Calculated properties

Q: What does HSE06+D3(BJ) give for MoZrS₄ in R3m, #160?
A: The volume per atom is 18.6 Å3/atom.

Task: estimate the r²SCAN result for TaPd2 in Immm (+2.4% biaxial strain in the (001) plane) (remark: doubtful: the average over energy may be far from the value at the Fermi level itself, and can even change the other way).
Answer: density of electronic states g(E) within roughly 0.2 eV on either side of the Fermi level 0.582 states/eV per atom

Task: estimate the PET-OMAD-S (machine-learned potential) result for Pd₃TaTi₂Ge₃ in Amm2, #38.
Answer: volume per atom 15.3 Å3/atom

Q: What does GGA-PBEsol give for NaGeSb in R3m, #160 (remark: without LO-TO splitting)?
A: The highest-frequency Γ mode without LO–TO splitting is 220 cm-1.

Task: estimate the HSE result for 1T-palladium diselenide.
Answer: density of electronic states g(E) within roughly 0.2 eV on either side of the Fermi level 0.289 states/eV per atom

Q: What does BEEF-vdW give for V4NiZn in P4/mmm?
A: The frequency of the lowest Γ-point optical mode (negative values denote imaginary frequencies) is 69.66 cm-1.

Task: estimate the PET-OMAD-S (machine-learned potential) result for TaNO in C2/m.
Answer: volume per atom 13.4 Å3/atom
Experiment gives TaNO (C2/m) a volume of 13.51 Å³/atom (diffraction).

Q: What does HSE give for Ga₃RuMg₂ in R3̄m, #166 (-2% biaxial strain in the (0001) plane)?
A: The frequency of the lowest Γ-point optical mode (negative values denote imaginary frequencies) is 57.45 cm-1.

Q: What does vdW-DF give for BiInScO₂ in I4mm, #107 (+1.2% biaxial strain in the (001) plane)?
A: The density of electronic states g(E) within roughly 0.2 eV on either side of the Fermi level is 0.234 states/eV per atom.

Task: estimate the GGA-PBEsol result for B1 aluminum nitride (+1.6% uniaxial strain along [111], other dimensions held).
Answer: total energy per atom referenced to zero strain 4.349 meV atom⁻¹ and σ (uniaxial, tension positive) 10.54 GPa

Q: What does HSE06+D3(BJ) give for GaSe in C2/m (on the lattice of GaTe)?
A: The calculated lowest direct band-gap energy E_dir is 1.331 eV.
In experiments on unstrained GaSe (phase not stated), the smallest direct gap is 2.0 eV (single crystal, 298 K, E0 reflection peak at zone centre, same for both polarizations).

Q: What does r²SCAN+SOC give for VMgGe in P4/nmm, #129 (at 6 GPa)?
A: The volume per atom is 15.7 Å3/atom.

Task: estimate the GGA-PBEsol result for Ga₄N₂PAs in P3m1, #156.
Answer: density of electronic states g(E) within roughly 0.2 eV on either side of the Fermi level 0.078 states/eV per atom

Task: estimate the RS-DDH result for RbHS in P21/m (+1.5% biaxial strain in the (010) plane).
Answer: calculated lowest direct band-gap energy E_dir 5.807 eV

Task: estimate the GW (G₀W₀@PBEsol) result for w-BN in P63mc (-4.5% uniaxial strain along [11-20]).
Answer: calculated E_g 6.29 eV
Measurements on unstrained BN (phase not stated) find a band gap of 6.4 eV (300 K, indirect).

Q: What does LDA give for NiCN2 in P-6m2?
A: The total magnetic moment per atom is 0.00 μB/atom.

Task: estimate the r²SCAN result for Pd₄Te in P4̄2₁c, #114.
Answer: E_form -0.20 eV per atom

Q: What does LC-ωPBE give for ZrCaN₂ in R3̄m, #166 (at 4.5 GPa)?
A: The calculated lowest direct band-gap energy E_dir is 7.219 eV.

Task: estimate the DD-RSH-CAM result for TiAl₂MgO₆ in R3, #146.
Answer: calculated lowest direct band-gap energy E_dir 7.349 eV

Q: What does r²SCAN+rVV10 give for GeIBr₂ in C2/m, #12 (at 8 GPa)?
A: The volume per atom is 26.9 Å3/atom.

Q: What does r²SCANh give for LiFeF4 in Cmmm (-0.8% uniaxial strain along [100])?
A: The calculated E_g is 3.70 eV.

Q: What does GGA-PBEsol give for Pb₄SiGe₃ in P3m1, #156?
A: The frequency of the lowest Γ-point optical mode (negative values denote imaginary frequencies) is 22.14 cm-1.

Q: What does r²SCAN give for InAgPt₂ in P4/mmm, #123?
A: The density of electronic states g(E) within roughly 0.2 eV on either side of the Fermi level is 0.239 states/eV per atom and the average electron speed at the Fermi level is 6.263 10⁵ m/s.

Task: estimate the r²SCAN result for MnPtCoNi5 in P4/mmm.
Answer: frequency of the lowest Γ-point optical mode (negative values denote imaginary frequencies) 121.2 cm-1

Q: What does HSE06+D3(BJ) give for ZrSe₃ (zirconium triselenide) in P2₁/m, #11 (-3% biaxial strain in the (001) plane)?
A: The total energy per atom referenced to zero strain is 19.23 meV atom⁻¹ and the mean in-plane normal stress in the tension-positive convention is -4.534 GPa.

Task: estimate the r²SCAN-L result for TiSn₂Se₄S₂ in C2/m, #12.
Answer: density of electronic states g(E) within roughly 0.2 eV on either side of the Fermi level 0.120 states/eV per atom

Task: estimate the r²SCAN result for Ag₃Mg₂Ca in P4/mmm, #123.
Answer: density of electronic states g(E) within roughly 0.2 eV on either side of the Fermi level 0.367 states/eV per atom

Task: estimate the GGA-PBEsol result for BaBe2Sb2 in I4/mmm.
Answer: density of electronic states g(E) within roughly 0.2 eV on either side of the Fermi level 0.105 states/eV per atom

Q: What does DD-RSH-CAM give for BiAuKRb in P2₁/m, #11?
A: The calculated lowest direct band-gap energy E_dir is 1.643 eV.

Task: estimate the r²SCAN result for Zn₄VTi in P4/mmm, #123.
Answer: ρ × λ parallel to the c axis 17.64 10⁻¹⁶ Ω m²

Task: estimate the PET-MAD-S 1.6 (machine-learned potential) result for WZr₂Ge₂Si₄ in C222, #21.
Answer: E_form -0.35 eV per atom

Task: estimate the r²SCAN+rVV10 result for Co₃IrZr₂ in R3̄m, #166.
Answer: E_form -0.36 eV per atom